{"formula": "rhombohedral Ni4 Ta3 W2", "sg": "R-3m, no. 166", "xc": "DFT (r2SCAN)", "formation energy [eV atom⁻¹]": -0.15}
{"formula": "Tl2Ni2O7", "sg": "Fd-3m", "xc": "DFT (r2SCAN)", "formation energy [eV atom⁻¹]": -0.86}
{"formula": "monoclinic Ba1 O2 Pb1", "sg": "C2/c, no. 15", "xc": "DFT (r2SCAN)", "formation energy [eV atom⁻¹]": -2.04}
{"formula": "rhombohedral Hf1 Te8", "sg": "R-3, no. 148", "xc": "r²SCAN+rVV10", "formation energy [eV atom⁻¹]": -0.26}
{"formula": "tetragonal Nb1 O4 Rh1", "sg": "I4_1md, no. 109", "xc": "DFT (r2SCAN)", "formation energy [eV atom⁻¹]": -2.07}
{"formula": "tetragonal Cu2 Mg1 Y2", "sg": "P4/mbm, no. 127", "xc": "DFT (r2SCAN)", "formation energy [eV atom⁻¹]": -0.23}
{"formula": "Er2Pd2O7", "sg": "Fd-3m", "xc": "DFT (r2SCAN)", "formation energy [eV atom⁻¹]": -2.19}
{"formula": "rhombohedral BBO", "sg": "R-3, no. 148", "xc": "r²SCAN+rVV10", "formation energy [eV atom⁻¹]": -2.92}
{"formula": "tetragonal ordered MnCoNiSn0.5Ge0.5", "sg": "P-4m2, no. 115", "xc": "DFT (r2SCAN)", "formation energy [eV atom⁻¹]": -0.24}
{"formula": "orthorhombic Ba1 N2 Zn2", "sg": "Pnma, no. 62", "xc": "DFT (r2SCAN)", "formation energy [eV atom⁻¹]": -0.29}
{"formula": "tetragonal ordered Ba0.5Sr1.5InO3Cl", "sg": "P-42_1m, no. 113", "xc": "r²SCAN+rVV10", "formation energy [eV atom⁻¹]": -2.66}
{"formula": "hexagonal Ge3 N12 Ti14", "sg": "P-6m2, no. 187", "xc": "DFT (r2SCAN)", "formation energy [eV atom⁻¹]": -1.68}
{"formula": "tetragonal Ge2 Rh2 Yb1", "sg": "P4/nmm, no. 129", "xc": "DFT-PBEsol", "formation energy [eV atom⁻¹]": -0.80}
{"formula": "rock-salt ErSb", "sg": "Fm-3m", "xc": "r²SCAN+rVV10", "formation energy [eV atom⁻¹]": -1.35, "expt.": "formation enthalpy -218 kJ/mol, or -1.13 eV/atom (direct-reaction calorimetry)"}
{"formula": "orthorhombic C2 Hf2 N1 Zr1", "sg": "Immm, no. 71", "xc": "DFT (r2SCAN)", "formation energy [eV atom⁻¹]": -1.41}
{"formula": "monoclinic La1 O16 Sc8 Sr3", "sg": "Pm, no. 6", "xc": "DFT (r2SCAN)", "formation energy [eV atom⁻¹]": -3.63}